Relaxed structures from a DFT study of Re on Zn's site in ZnO (P63mc)

They can include metastable forms and reference structures, such as a clean host or a free molecule. Learned potentials proposed many of the starting structures, and made any amorphous part.

A periodic cell (O36ReZn35, charge +1), relaxed in r2SCAN with forces of up to 0.19 eV/Å left:
72
Lattice="9.7064 0 0 4.8532 8.406 0 0 0 10.4233" pbc="T T T"
Zn 3.282 1.895 0.04
Zn 8.036 4.738 0.032
Zn 6.489 7.43 0.029
Zn 6.385 1.896 0.053
Zn 11.422 4.718 0.051
Zn 12.942 7.352 0.061
O 9.661 1.839 1.799
O 4.856 4.667 1.945
O 3.228 1.866 1.992
O 6.441 1.865 2.001
O 11.321 4.649 1.994
O 8.08 4.664 1.975
O 12.932 7.436 2.007
O 6.472 7.453 1.98
O 9.704 7.462 1.951
Zn 1.593 0.93 2.522
Zn 9.689 3.707 2.534
Zn 4.831 0.907 2.62
Zn 8.056 0.911 2.555
Zn 3.256 3.734 2.612
Zn 6.452 3.733 2.617
Zn 4.857 6.517 2.619
Zn 8.101 6.537 2.615
Zn 11.296 6.523 2.621
O 1.621 0.931 4.544
O 9.709 3.732 4.545
O 4.855 0.923 4.585
O 8.089 0.93 4.577
O 3.248 3.738 4.573
O 6.468 3.736 4.58
O 4.857 6.53 4.583
O 8.098 6.54 4.576
O 11.317 6.541 4.583
Zn 9.713 1.863 4.944
Zn 3.253 1.878 5.18
Zn 6.454 1.876 5.188
Zn 4.857 4.67 5.218
Zn 8.076 4.677 5.178
Zn 11.348 4.677 5.175
Zn 12.944 7.446 5.189
Zn 6.475 7.455 5.183
Zn 9.708 7.471 5.213
O 11.356 4.685 7.148
O 3.248 1.883 7.155
O 6.475 1.877 7.177
O 4.86 4.675 7.191
O 8.072 4.688 7.154
O 6.47 7.475 7.161
O 9.715 7.478 7.186
O 12.954 7.477 7.177
Zn 8.028 0.904 7.741
Zn 9.713 3.848 7.702
Zn 1.695 0.905 7.753
Zn 4.852 0.938 7.787
O 9.704 1.893 7.848
Zn 3.244 3.74 7.797
Zn 6.473 3.743 7.796
Zn 4.862 6.539 7.797
Zn 11.329 6.541 7.785
Zn 8.091 6.551 7.78
O 4.843 0.939 9.769
O 1.632 0.951 9.823
O 3.251 3.734 9.778
O 6.508 3.722 9.78
O 9.745 3.8 9.803
O 11.325 6.532 9.769
O 4.87 6.552 9.78
O 8.095 6.554 9.762
O 8.046 0.871 9.898
Re 9.647 1.905 10.07
Zn 4.88 4.673 10.399
Zn 9.716 7.481 10.408

A periodic cell (O36ReZn35, charge -1, net moment 4 μB), relaxed in DD-RSH-CAM with forces of up to 0.25 eV/Å left:
72
Lattice="9.7064 0 0 4.8532 8.406 0 0 0 10.4233" pbc="T T T"
Re 9.53 1.515 0.006
Zn 6.334 1.936 0.025
Zn 4.841 4.696 0.001
Zn 6.475 7.414 0.035
Zn 12.911 7.392 0.025
Zn 9.698 7.461 0.008
Zn 3.287 1.933 0.054
O 9.827 1.839 1.925
O 3.284 1.877 2.012
O 6.518 1.864 1.984
O 8.117 4.649 1.973
O 4.871 4.678 1.976
O 11.346 4.657 1.973
O 6.506 7.455 1.998
O 9.721 7.466 1.982
O 12.946 7.469 1.994
Zn 4.892 0.917 2.621
Zn 8.101 0.909 2.649
Zn 3.261 3.75 2.628
Zn 6.485 3.747 2.606
Zn 9.736 3.749 2.604
Zn 4.873 6.537 2.618
Zn 8.121 6.511 2.623
Zn 11.325 6.519 2.611
Zn 1.73 0.886 2.662
O 1.638 0.924 4.616
O 4.86 0.922 4.589
O 8.107 0.933 4.604
O 3.244 3.734 4.601
O 6.478 3.744 4.575
O 9.717 3.711 4.573
O 4.868 6.54 4.59
O 8.101 6.525 4.598
O 11.323 6.523 4.585
Zn 3.259 1.871 5.227
Zn 6.462 1.882 5.179
Zn 9.735 1.863 5.225
Zn 4.863 4.672 5.213
Zn 8.102 4.656 5.212
Zn 11.328 4.66 5.219
Zn 12.944 7.445 5.192
Zn 6.489 7.455 5.233
Zn 9.715 7.464 5.222
O 9.711 1.846 7.222
O 3.229 1.874 7.21
O 6.426 1.893 7.153
O 4.849 4.68 7.189
O 8.091 4.661 7.191
O 11.314 4.656 7.196
O 6.479 7.483 7.221
O 9.707 7.47 7.202
O 12.927 7.45 7.173
Zn 8.029 0.926 7.635
Zn 1.639 0.935 7.809
Zn 4.844 0.929 7.814
Zn 3.238 3.747 7.817
Zn 6.462 3.748 7.808
Zn 9.7 3.732 7.818
Zn 4.849 6.542 7.802
Zn 8.095 6.525 7.819
Zn 11.314 6.521 7.816
O 7.872 0.937 9.657
O 4.811 0.921 9.797
O 9.684 3.674 9.801
O 3.231 3.757 9.797
O 6.449 3.76 9.789
O 8.081 6.53 9.8
O 11.304 6.515 9.799
O 4.843 6.555 9.782
O 1.645 0.988 9.905
Zn 11.296 4.639 10.42
Zn 8.085 4.658 10.419
